MoS8Ti2Zr (space group P2/m, No. 10)
functional: mBEEF
net magnetic moment μ: 0.16 μB per atom

TiNi7 (space group P-6m2), on the lattice of VNi7
functional: DFT-LDA
net magnetic moment μ: 0.12 μB per atom

β-Mn2O7V2 (space group C2/m, No. 12), -0.8% biaxial strain in the (001) plane
functional: WC+U
net magnetic moment μ: 0.91 μB per atom

CrKSe2 (space group R-3m, No. 166)
functional: HSE06 hybrid DFT
net magnetic moment μ: 0.75 μB per atom
observed: saturation moment per atom 0.6825 μB (in a saturating field, 2 K, vibrating-sample magnetometry)

Co3FePt (space group P21/m, No. 11)
functional: HSE06 hybrid DFT
net magnetic moment μ: 1.91 μB per atom

Co5Ni4Rh (space group P3m1, No. 156), -0.75% biaxial strain in the (0001) plane
functional: MS-PBEl
net magnetic moment μ: 1.22 μB per atom

Cu3Au-type InNi3, +5.4% shear strain between [110] and [001]
functional: HISS
net magnetic moment μ: 0.62 μB per atom

MoRu4Co3 (space group Cmm2), at 4.5 GPa
functional: r2SCAN meta-GGA
net magnetic moment μ: 0.47 μB per atom

C12H24MnN6O2S4 (space group P21/c), at 2 GPa
functional: r2SCAN+D3(BJ)
net magnetic moment μ: 0.10 μB per atom

RbCeS2 (space group R-3m), +4.5% shear strain between [11-20] and [0001]
functional: r2SCAN+SOC
net magnetic moment μ: 0.25 μB per atom

Ba2Co3Sb2O2 (space group I4/mmm)
functional: DFT (PBEsol)
remark: doubtful
net magnetic moment μ: 0.20 μB per atom

FOV (space group P41212, No. 92)
functional: OFR2
net magnetic moment μ: 0.67 μB per atom

C30H16N9 (space group P-1, No. 2)
functional: rVV10
net magnetic moment μ: 0.02 μB per atom

F6NiSr2 (space group Cmce, No. 64)
functional: HSE06 hybrid DFT
net magnetic moment μ: 0.22 μB per atom

Fe2Mn2Pt3 (space group C2/m, No. 12)
functional: optPBE-vdW
remark: not the ground state
net magnetic moment μ: 1.93 μB per atom

CrGeO3 (space group Pmma), spins alternating (100) planes
functional: HSE06 hybrid DFT
net magnetic moment μ: 0.00 μB per atom

inverse Heusler CoGeMn2 (space group F-43m, No. 216), +3.6% uniaxial strain along [110]
functional: TM
remark: doubtful
net magnetic moment μ: 0.75 μB per atom
observed: unstrained CoGeMn2 (F-43m): saturation moment per atom 0.7475 μB (polycrystal, 5 K, SQUID)

Au5Mn2Si (space group Pbam, No. 55)
functional: r2SCAN meta-GGA
net magnetic moment μ: 1.13 μB per atom

CoIr7Zn4 (space group C2, No. 5)
functional: HSEsol
net magnetic moment μ: 0.17 μB per atom

Pt2S8VZr (space group P3m1, No. 156)
functional: rev-vdW-DF2
net magnetic moment μ: 0.09 μB per atom

CoSnF6 (space group I4/m), spins alternating (110) planes
functional: DFT (PBEsol)
net magnetic moment μ: 0.00 μB per atom

Mn5Pt4 (space group I4/mmm, No. 139), on the lattice of Pt4Ni5
functional: optPBE-vdW
remark: doubtful
net magnetic moment μ: 0.59 μB per atom

FeCoPd4Cu10 (space group C2/m)
functional: DFT (PBEsol)
net magnetic moment μ: 0.28 μB per atom

Ag2CoNi (space group P-6m2, No. 187)
functional: DFT (PBEsol)
remark: doubtful: two programs disagree under PBEsol
net magnetic moment μ: 0.50 μB per atom

MoReS3Se (space group P3m1, No. 156)
functional: r2SCAN meta-GGA
net magnetic moment μ: 0.14 μB per atom

BiMn2Na3O6 (space group C2, No. 5), +1.5% biaxial strain in the (001) plane
functional: DFT (PBEsol)
net magnetic moment μ: 0.00 μB per atom

Co7Ni (space group Fm-3m, No. 225)
functional: BEEF-vdW
net magnetic moment μ: 1.53 μB per atom

FeLiLu2O6 (space group R-3, No. 148), spins 120° spiral
functional: PBEsol+U
net magnetic moment μ: 0.00 μB per atom

NiSnTe4Tl2 (space group I-42m, No. 121)
functional: r2SCAN meta-GGA
net magnetic moment μ: 0.00 μB per atom

MnSe5Ta (space group P21/m, No. 11), +1.5% uniaxial strain along [010]
functional: HSE06 hybrid DFT
remark: not the ground state
net magnetic moment μ: 0.56 μB per atom

WCo2 (space group Fd-3m), spins ferromagnetic
functional: DFT (PBEsol)
net magnetic moment μ: 0.11 μB per atom

Co6PtRh (space group P-6m2, No. 187)
functional: r2SCAN meta-GGA
net magnetic moment μ: 1.56 μB per atom